First-principles data

Calculations on InScGaAlO6 (R3) (1 + 1 superlattice) with DFT-LDA yield an elastic constant C33 of 322.5 GPa, an elastic constant C44 of 89.27 GPa, a highest zone-centre vibration of the computed cell of 682.4 cm⁻¹, a Poisson's ratio (Hill average) of 0.315, a longitudinal speed of sound in a polycrystal of 7.727 km/s and a transverse speed of sound in a polycrystal of 4.017 km/s.
With LAK, we obtain for InN$_3$Y$_2$ (Immm) a theoretical band gap of 1.93 eV.
Calculations on S$_3$SnTeZr (P1) (1/1 superlattice) with r²SCAN yield a density of 3.643 g/cm³, a mean distance to the nearest neighbour of 2.467 Å, a lattice constant a of 5.985 Å, a lattice constant b of 6.178 Å, a lattice constant c of 6.678 Å and a mean distance from Sn to its 4 nearest neighbours of 2.500 Å.
With r²SCAN, we obtain for As$_2$BiCo$_2$Pd$_2$Sb (Pmm2) (2/2 superlattice) a density of states within about 0.4 eV of the Fermi level of 0.618 states/eV per atom.
Calculations on Ba$_2$GeO$_6$Sn (P4/mmm) (1/1 superlattice) with rigid-ion Morse (force field) yield a volume of 13.0 Å³ per atom.
Calculations on BN$_2$Sc (P3m1) with r²SCAN yield a theoretical band gap of 2.33 eV.
With GGA-PBEsol, we obtain for In2B2N2SbAs (R3m) (2 + 2 superlattice) a density of states within about 0.4 eV of the Fermi level of 0.081 states/eV per atom.
With DFT-LDA, we obtain for Al$_3$PSb$_2$ (Imm2) a theoretical band gap of 0.83 eV.
Calculations on C$_2$PbSi (P6$_3$mc) with GGA-PBE yield a volume of 14.3 Å³ per atom.
Calculations on CoCuAs2P2 (P-1) (2 + 2 superlattice) with MACE-MPA-0 (machine-learned potential) yield a shear modulus (Hill average) of 44.84 GPa, a Young's modulus (Hill average) of 117.4 GPa and a highest zone-centre vibration of the computed cell of 370.2 cm⁻¹.
With r²SCAN, we obtain for hexagonal MnNiGe (P63/mmc) a net moment of 1.22 μB per atom.
With GGA-PBEsol, we obtain for BrClPb (Cmmm) (1/1 superlattice) a volume of 34.7 Å³ per atom.
Calculations on GeRu$_4$SnZn$_2$ (P4/mmm) (1/1 superlattice) with PET-OMat-S (machine-learned potential) yield an energy of formation of -0.01 eV per atom.
With GGA-PBEsol, we obtain for Ni2SeS (R3m) (1 + 1 superlattice) a volume of 14.2 Å³ per atom.
With r²SCAN, we obtain for 3R-AgO$_2$Sc (remark: doubtful) a hole mass (harmonic mean over directions) of 0.720 m_e.
Calculations on GeNi$_2$Pt$_2$Si$_3$ (Pm) (1/1 superlattice) with GGA-PBE yield a volume of 14.2 Å³ per atom.
With PET-OMAD-S (machine-learned potential), we obtain for TiMo2RuCN (Imm2) (1 + 1 superlattice) a shear modulus (Hill average) of 112.5 GPa, a Young's modulus (Hill average) of 290.6 GPa, a highest zone-centre vibration of the computed cell of 674.3 cm⁻¹, a Poisson's ratio (Hill average) of 0.291, a longitudinal speed of sound in a polycrystal of 6.652 km/s and a transverse speed of sound in a polycrystal of 3.611 km/s.
With DFT-LDA, we obtain for C$_4$HfNbSi$_2$ (P3m1) (1/1 superlattice) (remark: doubtful: it includes the strain energy of another functional's geometry) an energy of formation of 0.07 eV per atom.
Calculations on a sheet of NiBr2 (two layers, turned 180°, Br over a deeper Br) with DFT-LDA yield an electron affinity of 5.56 eV.
Calculations on CrFe (Pm-3m) (1 + 1 superlattice) with MEAM (force field) yield a shear modulus (Hill average) of 95.06 GPa, a Young's modulus (Hill average) of 243.0 GPa and a Poisson's ratio (Hill average) of 0.278.
Calculations on BrClCsISn (P4/mmm) (2/2 superlattice) with LAK (remark: doubtful: it includes the strain energy of another functional's geometry) yield an energy of formation of -1.39 eV per atom.
Calculations on Pb$_2$S$_2$SeSn$_2$Te (Pm) (2/2 superlattice) with TPSS (remark: doubtful: it includes the strain energy of another functional's geometry) yield an energy of formation of -0.43 eV per atom.
With GGA-PBE, we obtain for STeZn$_2$ (P$\bar{4}$m2) a hole mass (harmonic mean over directions) of 0.246 m_e.
Calculations on WSiC2 (I-42d) with GGA-PBEsol yield a lattice constant a of 4.624 Å, a lattice constant c of 8.665 Å, a density of 8.461 g/cm³, a mean distance to the nearest neighbour of 1.927 Å and a mean distance from W to its 4 nearest neighbours of 2.037 Å.
Calculations on PdSi$_4$Ti$_2$Zr (Pm) with GGA-PBEsol yield a density of states within about 0.4 eV of the Fermi level of 0.611 states/eV per atom.
With DFT-LDA, we obtain for a 2D form of CdCl$_2$ (two monolayers in the same orientation, chlorine above cadmium) a binding energy of the two layers of 0.115 J/m².
Calculations on B$_2$FePt (Pmc2$_1$) with GGA-PBEsol yield an energy of formation of -0.18 eV per atom.
Calculations on a sheet of InGaTe2 (two layers, parallel, Te over Te) with PBEsol+D4 (remark: doubtful) yield an ionization potential of 5.03 eV.
Calculations on AsCo$_2$Mn$_2$Sb (P$\bar{4}$m2) (2/2 superlattice) with PET-OMat-S (machine-learned potential) yield a volume of 15.2 Å³ per atom.
Calculations on AgCu3Ni2AlSn (Pmm2) (1 + 1 superlattice) with r²SCAN yield a density of states within about 0.4 eV of the Fermi level of 0.446 states/eV per atom.
Calculations on a 2D form of Al$_2$SSe with BLYP+D3 (remark: doubtful) yield an electron affinity of 3.44 eV.
Calculations on 2H-AlCuO$_2$ (P6$_3$/mmc) with GGA-PBEsol (remark: doubtful) yield a hole mass (harmonic mean over directions) of 4.910 m_e. When AlCuO2 (delafossite 3R, R-3m) is measured, the hole mass is 0.6 m_e (single crystal, in the basal plane, 300 K, ARPES).